DFT results

- Sc6In4GaSn in I4/mmm, No. 139: HSE06 energy of formation -0.53 eV/atom
- monoclinic Cu2GeS3, +0.8% uniaxial strain along [001]: optB88-vdW theoretical smallest direct gap 0.210 eV; vs measured: unstrained Cu2GeS3 (Cc): band gap = 1.59 eV (exciton photoluminescence)
- Ba2CaWO6 in C2/m, No. 12, +2% uniaxial strain along [001]: PBEsol energy relative to the unstrained cell 2.892 meV/atom, uniaxial stress, positive in tension 3.188 GPa
- LaSc5O9 in Cm, No. 8: r2SCAN volume 12.0 Å³/atom
- trigonal BaSi2 in P-3m1, +1.8% shear strain between [0001] and [1-100]: r2SCAN (remark: without LO-TO splitting) top optical phonon 405 cm-1; vs measured: BaSi2 (orthorhombic, Pnma): highest zone-centre phonon = 486 cm⁻¹ (film, Raman microscopy)
- ZrMoSi in Fmmm, No. 69: HSE06 energy of formation -0.54 eV/atom
- Ta2Al3 in Fdd2, No. 43: HSE06 density of states within about 0.2 eV of the Fermi level 0.454 states/eV per atom
- Ti2RhPtSi2 in P-6m2, No. 187: SevenNet-l3i5 (machine-learned potential) (remark: doubtful: it relaxed to a cell whose proportions differ from the given one's by over 8%) elastic constant C44 50.64 GPa, Poisson's ratio (Hill average) 0.387, longitudinal speed of sound in a polycrystal 5.260 km/s, transverse speed of sound in a polycrystal 2.256 km/s, elastic Debye temperature 309.5 K